Calculated properties

[PBEsol] Zr4CAs4 (I4/mmm): min. optical phonon freq. at Γ (imag. as negative) = -57.92 cm-1
[PBE+U] CoZnV2O7 (C2): net spin moment = 0.00 μ_B/atom
[PBEsol] ordered Al0.5Ga1.5O3 (R3), -0.8% (10-10) biaxial strain: electron effective mass m* = 0.28 m0
[PBEsol] HfZrSe3Te, free-standing 2D crystal, both in-plane lattice constants changed by +1%: work function Φ = 5.01 eV
[PBEsol] In2AlGaO6 (R3), +0.8% biaxial strain in the (0001) plane: a-axis lattice constant = 5.274 angstrom, unit-cell edge length c = 13.66 angstrom, ρ_calc = 6.396 g/cm3, average nearest-neighbour interatomic distance = 1.983 angstrom, shortest center-to-vertex distance in the Ga coordination polyhedron = 1.981 angstrom, longest Ga bond length in the first coordination shell = 2.096 angstrom
[PBEsol] Nb2N (P-31m), in the unit cell of V2N: density of states within about 0.2 eV of the Fermi energy = 0.297 states/eV per atom
[PBEsol] Sn2WCrS8, free-standing 2D crystal, both in-plane lattice constants changed by +1.5%: E_strained − E_unstrained = 2.563 meV/atom, average in-plane stress σ2D (+ tensile, − compressive) = 1.262 N/m
[r2SCAN+D4] wurtzite AlN (P63mc), at 12 GPa (remark: without LO-TO splitting): highest Γ-point phonon frequency = 788 cm-1; vs lab value: AlN (F-43m): highest zone-centre phonon = 646 cm⁻¹ (film, infrared spectroscopic ellipsometry)
[LAK] corundum-type Ti2O3 (R-3c) (remark: doubtful): density of states within about 0.2 eV of the Fermi energy = 0.325 states/eV per atom
[r2SCAN+rVV10] AgIn (P-6m2), +1% (11-20) biaxial strain: density of states within about 0.2 eV of the Fermi energy = 0.258 states/eV per atom, ⟨vF⟩ = 12.10 10⁵ m/s
[r²SCAN] AlBN2 (P3m1): orientationally averaged effective hole mass (harmonic average) = 0.965 m0
[RPBE] hcp Ta (P6_3/mmc): density of states within about 0.2 eV of the Fermi energy = 1.363 states/eV per atom